* Pd5NiSi3 [I-4m2, No. 119], uniaxially strained by -0.5% along [100]: hybrid DFT (HSE06) volume per atom 14.7 Å^3/atom
* SnSc2MgO [P4/mmm, No. 123]: hybrid DFT (HSE06) density of states N(E) averaged over approximately EF ± 0.2 eV 0.413 states/eV per atom
* Al2CuCo [I4/mmm, No. 139], uniaxially strained by -2% along [110]: PET-OMAD-S (machine-learned potential) strain energy per atom 1.403 meV per atom, uniaxial stress (tension positive) -1.943 GPa
* K2TeO2F4 [I4/m, No. 87]: RPA@r2SCAN ΔEf -2.19 eV/atom
* LaPdSn4 [Cmcm]: PET-OMAD-S (machine-learned potential) volume per atom 24.7 Å^3/atom
* Ca4SrBaO6 [C2/m, No. 12]: DFT (r2SCAN) (remark: doubtful: it includes the strain energy of another functional's geometry) ΔEf -3.07 eV/atom
* InSiS3 [P-31m]: MACE-MPA-0+D3(BJ) (machine-learned potential) ΔEf -0.67 eV/atom
* Ge3Si4C3 [R3m], at 3 GPa: DFT (r2SCAN) ΔV/V0 -2.475 %
* Ta2Nb2C5 [Cm], +1.2% biaxial strain in the (001) plane: TM density of states N(E) averaged over approximately EF ± 0.2 eV 0.389 states/eV per atom
* Mo4Ti3 [I4/mmm, No. 139], at a pressure of 2.5 GPa: hybrid DFT (HSE06) calculated bandgap energy 0.00 eV
* AlAg4Ca5 [P4/mmm, No. 123]: r2SCAN+SOC ΔEf -0.26 eV/atom
* SrO2 [I4/mmm, No. 139], uniaxially strained by +2% along [100]: r2SCANh calculated lowest direct band-gap energy E_dir 4.203 eV
* MgTa3N [Cmcm, No. 63]: DFT (PBEsol) elastic-constant Debye temperature TD 376.4 K
* BiIn3Cu4 [C2/m, No. 12]: PET-MAD-S 1.6 (machine-learned potential) ΔEf 0.04 eV/atom
* Au6TaMg [P4/mmm, No. 123], (100) biaxial strain, ε = +2.4%: OFR2 density of states N(E) averaged over approximately EF ± 0.2 eV 0.552 states/eV per atom
* AuCuGaAl [F-43m], on the lattice of NiCuGaAl: DFT (PBEsol) density of states N(E) averaged over approximately EF ± 0.2 eV 0.309 states/eV per atom, average Fermi velocity 7.471 10⁵ m/s
* Ni2Co5Si2Ge2 [P3m1, No. 156], uniaxially strained by -1% along [11-20]: MACE-MPA-0 (machine-learned potential) volume per atom 11.8 Å^3/atom
* Ga2PN [Pmc21, No. 26]: GAM calculated bandgap energy 0.60 eV
* Rb4O8ICl3 [Imm2, No. 44], uniaxially strained by +1% along [010]: PET-OMAD-S (machine-learned potential) volume per atom 20.4 Å^3/atom
* Sr3Ag2Zn2P4 [P-3m1], +2.4% biaxial strain in the (10-10) plane, other dimensions held: PET-OMat-S (machine-learned potential) strain energy per atom 10.58 meV per atom, mean in-plane stress (negative in compression) 2.901 GPa
* AlIrO4 [I41md, No. 109]: DFT (r2SCAN) volume per atom 9.7 Å^3/atom
* CrFCl2 [Immm, No. 71], (001) biaxial strain, ε = +1%: hybrid DFT (HSE06) magnetic moment 0.75 μB per atom
* YC [F-43m, No. 216]: DFT (r2SCAN) volume per atom 20.2 Å^3/atom
* NaCo4F13 [I-4]: PBE+U largest atomic spin magnetic moment 3.190 μB
* KNaTa2O6 [Amm2], +4.5% biaxial strain in the (001) plane, other dimensions held: HSE06@PBE calculated bandgap energy 3.96 eV
* SnAg2MgS4 [I-42m, No. 121]: DFT (PBEsol) average electron effective mass 0.12 m_e
* As5P, two-dimensional (2D) nanosheet: DFT (PBEsol) (remark: without LO-TO splitting) highest optical phonon frequency at Γ 364 1/cm
* K2HfCu2S4 [C2/m]: PET-OMat-S (machine-learned potential) ΔEf -1.10 eV/atom
* MgSr2SO6 [Fm-3m, No. 225]: DFT (PBEsol) unit cell dimension a 7.512 Å, calculated density 5.134 g/cm³, avg. NN distance rNN 1.922 Å
* C5H5NO3S [P21/c, No. 14]: r2SCAN+D3(BJ) volume per atom 9.5 Å^3/atom [experiment: volume 10.26 Å³/atom (298 K, diffraction)]
* Pd5Ni4 [Immm], -2% uniaxial strain along [100]: DFT (r2SCAN) volume per atom 13.2 Å^3/atom
* Sn2Cu3Ag3 [Pmmm, No. 47]: rev-vdW-DF2 density of states N(E) averaged over approximately EF ± 0.2 eV 0.288 states/eV per atom